Computed values

As measured, GeSe (Pnma) has a volume of 22.91 Å³/atom (diffraction). According to GGA-PBEsol, cubic GeSe has a cell volume per atom of 21.4 Å^3/atom.
At the GGA-PBE level, FeCo3 [P4/mmm] (under biaxial strain of -1% in the (100) plane) shows a DOS near EF (about ±0.2 eV) of 1.058 states/eV per atom, an average band velocity magnitude at EF of 3.117 10⁵ m/s, an electron spin polarization in an energy window around EF of -66.19 %, a largest single-site spin moment (m_max) of 2.569 Bohr magnetons, a strain energy of 3.028 meV atom⁻¹ and an average in-plane stress (σxx + σyy)/2 (tensile > 0) of -3.901 GPa.
According to PET-OMat-S (machine-learned potential), Ag2AuCl3 [P-3m1] has a formation enthalpy of -0.35 eV per atom.
According to GGA-PBEsol, Rb2NaSbCl6 [Fm-3m] (cell parameters taken from Rb2CuSbCl6) has a computed lowest direct band-gap energy E_dir of 3.161 eV.
According to GGA-PBE, Pb2ZrTiO6 [P4mm] (+1.2% biaxial strain in the (001) plane) has a computed electronic band gap of 1.66 eV.
At the PET-OMat-S (machine-learned potential) level, Mg4SiGe3 [Amm2] shows a cell volume per atom of 19.5 Å^3/atom.
At the PET-MAD-S 1.6 (machine-learned potential) level, Lu6ZnInC2 [P4/mmm] shows a bulk modulus B of 94 GPa.
At the SevenNet-l3i5 (machine-learned potential) level, Y2Sc2InN5 [R3m] shows a bulk modulus B of 181 GPa.
According to RPBE, PdSb [F-43m] has a DOS near EF (about ±0.2 eV) of 0.787 states/eV per atom and a total-energy difference E − E_P63/mmc of 343.2 meV atom⁻¹.
At the GGA-PBEsol level, Cd2SeTe [R3m] shows an elastic constant C33 of 73.89 GPa, an elastic constant C44 of 12.47 GPa, an isotropic Poisson ratio (VRH) of 0.357, a longitudinal wave speed cL in a polycrystal of 3.374 km/s, a transverse wave speed cT in a polycrystalline solid of 1.591 km/s and a Debye temperature from elastic wave velocities of 169.4 K.
According to GGA-PBEsol, NbN [P63mc] has a DOS near EF (about ±0.2 eV) of 0.291 states/eV per atom, an average band velocity magnitude at EF of 3.309 10⁵ m/s and a relative energy (rocksalt phase = 0) of 288.5 meV atom⁻¹.
According to DFT-LDA, MgZnO2 [Cm] (-0.75% axial strain in the [100] direction) has a hole effective mass mh* harmonically averaged over directions of 0.814 mₑ, a strain energy of 0.248 meV atom⁻¹ and a uniaxial tensile stress (negative in compression) of -0.898 GPa.